cubic ZnS | DFT-PBEsol | atomic volume 19.2 Å³ per atom; vs measured: volume 20.51 Å³/atom (diffraction)
ordered Ge0.5Sn1.5SiN4 (space group Pm, No. 6) | PET-OMat-S (machine-learned potential) | atomic volume 14.1 Å³ per atom
K2Ba3SrCa2 (space group R3m) | DFT-PBE | atomic volume 58.5 Å³ per atom
CdZn5S3O3 (space group P3m1, No. 156) | SevenNet-0 (machine-learned potential) | atomic volume 16.9 Å³ per atom
ordered Mg0.7Cd0.1Zn0.2S0.6Se0.4 (space group P1, No. 1) | PET-OMat-S (machine-learned potential) | atomic volume 24.2 Å³ per atom
CdSb4 (space group P21/c) | PET-MAD-S 1.6 (machine-learned potential) | atomic volume 32.7 Å³ per atom
Mg3P2 (space group P-3m1, No. 164) | DFT-PBEsol | atomic volume 19.2 Å³ per atom; vs measured: Mg3P2 (Pn-3m): volume 20.75 Å³/atom (diffraction)
Sc4AlInN6 (space group C2/m, No. 12) | SevenNet-0 (machine-learned potential) | atomic volume 11.2 Å³ per atom
B1 PbS | DFT-r2SCAN | atomic volume 26.7 Å³ per atom; vs measured: volume 26.15 Å³/atom (diffraction)
B2AsSb (space group P-4m2) | DFT-PBE | atomic volume 16.0 Å³ per atom
K3AuSi3Ge (space group Pmn21) | DFT-PBEsol | atomic volume 28.8 Å³ per atom
BaSrMn2O6 (space group P63/mmc) | SevenNet-l3i5 (machine-learned potential) (remark: not the ground state) | atomic volume 12.9 Å³ per atom
cubic CsPbF3 (space group Pm-3m, No. 221) | PET-MAD-S 1.6 (machine-learned potential) | atomic volume 22.5 Å³ per atom; vs measured: volume 21.77 Å³/atom (diffraction)
PbSnO2 (space group P4mm, No. 99) | rev-vdW-DF2 | atomic volume 19.0 Å³ per atom
Te7Se2 (space group P1) | DFT-PBE | atomic volume 33.4 Å³ per atom
ordered In0.4Al0.6As0.6P0.4 (space group Imm2, No. 44) | DFT-PBEsol | atomic volume 23.7 Å³ per atom
HfRhGe (space group P-62m) | MACE-MPA-0 (machine-learned potential) | atomic volume 16.6 Å³ per atom
ordered NaTa0.5Nb0.5O3 (space group R-3, No. 148) | MACE-MPA-0 (machine-learned potential) | atomic volume 12.3 Å³ per atom
MnCoPd2 (space group Pmmm, No. 47) | PET-OMat-S (machine-learned potential) | atomic volume 14.1 Å³ per atom
Mo4CoPtNi2 (space group P4/mmm, No. 123) | DFT-r2SCAN (remark: doubtful) | atomic volume 13.5 Å³ per atom
ScIn3O6 (space group R3, No. 146) | PW91 | atomic volume 12.8 Å³ per atom
Cs3BiSbBr9 (space group P3m1, No. 156) | DFT-PBEsol | atomic volume 37.4 Å³ per atom
V2CoNi3Sn2 (space group Pn-3m, No. 224) | DFT-PBE | atomic volume 13.8 Å³ per atom
ordered Sr0.25Ca0.75Mg2 (space group P3m1, No. 156) | DFT-PBEsol | atomic volume 28.3 Å³ per atom
ordered Ti0.5Hf0.5GeSi (space group F222, No. 22) | PET-MAD-S 1.6 (machine-learned potential) | atomic volume 15.9 Å³ per atom
Pt2Mo-type VNi2 (space group Immm, No. 71) | MACE-MPA-0 (machine-learned potential) | atomic volume 11.6 Å³ per atom; vs measured: volume 11.57 Å³/atom (diffraction)
TaNi3 (space group Pmmn) | DFT-PBE | atomic volume 12.4 Å³ per atom; vs measured: volume 12.34 Å³/atom (diffraction)
pyrite-type RuO2 | DFT-PBEsol | atomic volume 9.3 Å³ per atom; vs measured: RuO2 (P42/mnm): volume 10.45 Å³/atom (diffraction)
CdSnO3 (space group C2/m) | MACE-MPA-0 (machine-learned potential) | atomic volume 14.1 Å³ per atom
In2YScN4 (space group P3m1, No. 156) | PET-OMat-S (machine-learned potential) | atomic volume 16.2 Å³ per atom
D019 YAl3 | DFT-PBEsol | atomic volume 19.2 Å³ per atom
α-MgCl2 | r²SCAN+D3(BJ) | atomic volume 21.8 Å³ per atom; vs measured: volume 21.88 Å³/atom (diffraction)